With r2SCAN+rVV10, we obtain for CoPt2W in Cmcm, orthorhombic a net magnetization of 0.50 μB/atom.

With r2SCAN+rVV10, we obtain for C8H20AsLiO4 in C2/c (at 6 GPa) a net magnetization of 0.06 μB/atom.

Calculations on Ir3CoRh4Mn4Si4 in P-43m, cubic with HSE06 yield a net magnetization of 1.25 μB/atom.

Calculations on quaternary Heusler CrFeCoGe in F-43m with HSE12s yield a net magnetization of 1.46 μB/atom. Experiment gives it a saturation moment per atom of 0.75 μB (polycrystal, 5 K, M(H) in a PPMS).

With HSE06, we obtain for NiZnO2 in R3m, rhombohedral (up-down-up-down spin configuration) a net magnetization of 0.00 μB/atom.

Calculations on Al4Ir3Co2 in Pmmm, orthorhombic (↑↑↓ spin order) with r2SCAN yield a net magnetization of 0.18 μB/atom.

With r2SCAN, we obtain for Cu4Pt5Ni in P4/mmm, tetragonal a net magnetization of 0.17 μB/atom.

With r2SCAN, we obtain for Co5Pt2Fe7 in P4/mmm, tetragonal a net magnetization of 2.18 μB/atom.

With LDA, we obtain for MnSbS2Br in C2/m, monoclinic (-3% biaxial strain parallel to (001), zero out-of-plane strain) a net magnetization of 1.00 μB/atom.

Calculations on U3O8 in Cmmm, orthorhombic with MS1 yield a net magnetization of 0.18 μB/atom.

Calculations on Ni7Ti in P-6m2, hexagonal (at the lattice parameters of VNi7) with AM05 yield a net magnetization of 0.11 μB/atom.

With v2-sregTM, we obtain for Co10Cu2MoW3 in P4/mmm, tetragonal (at 7.5 GPa) (remark: doubtful: a reported test of magnetic order or of stability may not show what is said of it) a net magnetization of 0.23 μB/atom.

With r2SCAN, we obtain for Co2V in Immm, orthorhombic (remark: doubtful) a net magnetization of 0.78 μB/atom.

With HSE06, we obtain for MnSnS3 in P21/m, monoclinic a net magnetization of 0.62 μB/atom.

Calculations on PdF2-type CoF2 (tetrahedral spin order) with LDA yield a net magnetization of 0.00 μB/atom.

With PBEsol, we obtain for Co8Nb in I4/mmm, tetragonal a net magnetization of 1.14 μB/atom.